At the BLYP level, Hf3Fe2Ni [P4/mmm, No. 123] shows an average volume per atom of 16.2 Å³ per atom. At the EAM (force field) level, Ti3MoCuNi [I4/mmm, No. 139] (+1% (110) biaxial strain) shows an average volume per atom of 15.3 Å³ per atom. According to HSE06, CaZn2GaSi [I4mm, No. 107] has an average volume per atom of 18.7 Å³ per atom. At the CHGNet 0.3.0 (machine-learned potential) level, Ni2Ga2Sn [P-3m1, No. 164] shows an average volume per atom of 15.7 Å³ per atom. According to PET-OMat-S (machine-learned potential), La2AlIn3Te6 [Cm, No. 8] has an average volume per atom of 35.5 Å³ per atom. According to HSE03, LaBiFeAlO6 [R3, No. 146] (remark: not the ground state) has an average volume per atom of 11.6 Å³ per atom. Experimentally, Sr3Sc2Cu2O5S2 (I4/mmm) has a volume of 15.42 Å³/atom (diffraction). At the PBEsol level, Sr3Sc2Cu2O5S2 [I4/mmm, No. 139] shows an average volume per atom of 14.9 Å³ per atom. As measured, TiCu2In (Fm-3m) has a volume of 15.05 Å³/atom (diffraction). At the PBEsol level, Heusler TiCu2In [Fm-3m] shows an average volume per atom of 14.6 Å³ per atom. According to PBEsol, Zn2Sn2As3Sb [C2, No. 5] (-0.8% (001) biaxial strain) has an average volume per atom of 26.2 Å³ per atom. In experiments on Al4C3 (R-3m), the volume is 11.42 Å³/atom (diffraction). According to r2SCAN0, rhombohedral aluminum carbide has an average volume per atom of 11.3 Å³ per atom. Measurements on Rb2WCl6 (Fm-3m) find a volume of 27.42 Å³/atom (293 K, diffraction). At the MACE-MPA-0 (machine-learned potential) level, vacancy-ordered double perovskite Rb2WCl6 [Fm-3m] shows an average volume per atom of 30.4 Å³ per atom. According to r2SCAN+D3(BJ), ZrWIr6 [P-6m2, No. 187] has an average volume per atom of 14.8 Å³ per atom. According to PBEsol, GdPt5Al2 [I4/mmm, No. 139] has an average volume per atom of 15.7 Å³ per atom. At the PBEsol level, ZrCo2Al [I4/mmm, No. 139] shows an average volume per atom of 13.5 Å³ per atom. According to EAM (force field), Ti4Mg3 [P6/mmm, No. 191] has an average volume per atom of 19.9 Å³ per atom. In the lab, CoIn2 (Fddd) shows a volume of 18.46 Å³/atom (diffraction). At the SevenNet-0 (machine-learned potential) level, CoIn2 [I4/mcm] shows an average volume per atom of 19.1 Å³ per atom. At the AM05 level, Y4SbS3 [I4/mmm] shows an average volume per atom of 22.6 Å³ per atom. Experiment gives unstrained MgSiO3 (Pbca) a volume of 10.42 Å³/atom (diffraction). At the AM05 level, HP-clinoenstatite magnesium metasilicate (-1.5% (001) biaxial strain) shows an average volume per atom of 10.0 Å³ per atom. According to r²SCAN, cadmium germanium nitride (CdGeN2) [I-42d, No. 122] has an average volume per atom of 13.1 Å³ per atom. In experiments on CO2 (Pa-3) at ambient pressure, the volume is 14.82 Å³/atom (150 K, diffraction). At the rVV10 level, carbon dioxide (CO2) [P42/mnm, No. 136] (under an applied pressure of 2 GPa) shows an average volume per atom of 12.3 Å³ per atom. When Ru2Si3 (P-4c2) is measured, the volume is 13.47 Å³/atom (diffraction). At the revTPSS level, ruthenium sesquisilicide (Ru2Si3) [P-3m1, No. 164] shows an average volume per atom of 13.9 Å³ per atom. According to SevenNet-l3i5 (machine-learned potential), CrZnSn2O6 [R3] has an average volume per atom of 12.2 Å³ per atom. According to r²SCAN, Ba3SiO [Imma, No. 74] has an average volume per atom of 30.9 Å³ per atom. At the SevenNet-l3i5 (machine-learned potential) level, Mo4Rh3Pt [Fmm2] shows an average volume per atom of 15.1 Å³ per atom. According to r²SCAN, InAlN2 [R3m] (+3% biaxial strain in the (10-10) plane) has an average volume per atom of 13.4 Å³ per atom. According to LDA, AlAsSiSe [P3m1, No. 156] (uniaxial [11-20] strain of +2%) has an average volume per atom of 23.2 Å³ per atom. According to TM, In4P3Te [Pm-3m, No. 221] has an average volume per atom of 22.4 Å³ per atom. According to PBEsol, Ti4PAsBi2 [P2/m, No. 10] has an average volume per atom of 19.1 Å³ per atom. At the HISS level, Cu2PbTe3 [Imm2] shows an average volume per atom of 29.5 Å³ per atom. Experiment gives SrSnO3 (Pnma) a volume of 13.13 Å³/atom (diffraction). At the r2SCAN+D3(BJ)-ATM level, SrSnO3 [Cmcm] shows an average volume per atom of 13.1 Å³ per atom. According to r²SCAN, AgCuHgGeSe4 [I-4] (-1% biaxial strain in the (100) plane) has an average volume per atom of 24.7 Å³ per atom. In the lab, Ti2Cd (I4/mmm) shows a volume of 18.36 Å³/atom (diffraction). According to PBEsol, Ti2Cd [I4/mmm, No. 139] has an average volume per atom of 17.6 Å³ per atom.